DFT results

trigonal HfSSe (space group No. 156), +4.5% shear strain between [0001] and [1-100] | rev-vdW-DF2 | strain energy: 1.545 meV atom⁻¹ | shear stress τ: 0.440 GPa
CdZnW2O8 (space group P2), at 10 GPa | HSE06@PBE | calculated band gap: 4.69 eV
monoclinic CaCdMg2O4 (space group No. 8) | SCAN | conduction-band effective mass: 0.34 m0
cubic CoMo2 (space group No. 225), at 2.5 GPa | PBE (remark: not the ground state; doubtful) | largest single-site spin moment (m_max): 0.205 μB
rhombohedral AlRu4NbTi2 (space group No. 166) | PBE | V/N: 14.7 Å3/atom
RuCoNiGe6 (space group C2) | LAK | density of states N(E) averaged over approximately EF ± 0.4 eV: 0.405 states/eV per atom
Pb3SnTi2O9 (space group Cmmm) | PBEsol | calculated Eg^dir: 2.391 eV
Na3PS4 (space group I-43m), +1.5% uniaxial strain along [111] | HSE06@PBE | calculated band gap: 3.31 eV; vs experiment: unstrained Na3PS4 (P-421c): band gap 4.05 eV (powder, UV-vis diffuse reflectance)
rhombohedral Si5C3Ge2 (space group No. 160), +1% biaxial strain in the (0001) plane, other dimensions held | LDA | density of states N(E) averaged over approximately EF ± 0.2 eV: 0.224 states/eV per atom
Sr4Te3Se (space group Pm-3m) | LDA | ΔHf: -1.93 eV atom⁻¹
trigonal NdLaO3 (space group No. 156) | SevenNet-l3i5 (machine-learned potential) | C44: 55.74 GPa | Poisson's ratio (Voigt–Reuss–Hill average): 0.368 | longitudinal sound velocity vl (polycrystalline): 4.892 km/s | S-wave velocity of the polycrystalline material: 2.239 km/s | θD^el: 297.2 K
LuTaS2Se2, sheet | PBEsol (remark: doubtful) | work function Φ: 5.77 eV
tetragonal ordered Hf0.5Zr0.5O2 (space group No. 115), +1.6% biaxial strain in the (001) plane | PET-OMat-S (machine-learned potential) | V/N: 11.7 Å3/atom
KTlI2 (space group P-3m1) | PET-MAD-S 1.6 (machine-learned potential) | ΔHf: -1.35 eV atom⁻¹
PtSnS4, ultrathin sheet | r2SCAN | average distance from each atom to its closest neighbor: 2.426 Å | vertical height h between the lowest and highest atoms: 2.797 Å | a-axis lattice constant: 3.607 Å | b lattice parameter: 6.229 Å | average of the 3 shortest interatomic distances from the S site: 2.481 Å
trigonal TiSiO4 (space group No. 164), on the lattice of GeSiO4 | BLYP | hole effective mass mh* harmonically averaged over directions: 1.116 m0
Cd2Zn3S4Se (space group R3m), on the lattice of Mg2Zn3S4Se | PBEsol | average distance from each atom to its closest neighbor: 2.338 Å | average of the 4 shortest interatomic distances from the Cd site: 2.475 Å
tetragonal CdTlAg4La2 (space group No. 123) | PBEsol | ΔHf: -0.27 eV atom⁻¹
Li2InSb (space group P4/mmm), +1.6% biaxial strain in the (001) plane | PBE+D3(BJ) (remark: doubtful: the k-mesh, or the interpolation on it, may be too coarse) | strain energy: 2.818 meV atom⁻¹ | mean in-plane normal stress in the tension-positive convention: 1.247 GPa
NiCu5 (space group C2/m), +2% biaxial strain in the (001) plane | PET-OMAD-S (machine-learned potential) | strain energy: 7.916 meV atom⁻¹ | mean in-plane normal stress in the tension-positive convention: 5.448 GPa
orthorhombic Zn6CdO7 (space group No. 44), +2.4% biaxial strain in the (010) plane | PBEsol | a-axis lattice constant: 3.339 Å | b lattice parameter: 22.50 Å | c-axis lattice parameter: 4.723 Å | density ρ: 5.772 g cm⁻³ | average distance from each atom to its closest neighbor: 1.999 Å | minimum first-shell distance around O: 1.969 Å
A7 Sb | PW91 | V/N: 32.1 Å3/atom; vs experiment: volume 30.14 Å³/atom (diffraction)
cubic SnK2Cl6 (space group No. 225), -1.2% uniaxial strain along [110] | LDA | strain energy: 0.534 meV atom⁻¹ | uniaxial stress σ (positive in tension): -0.412 GPa
rhombohedral AlYSc2O6 (space group No. 146) | PBEsol | V/N: 11.4 Å3/atom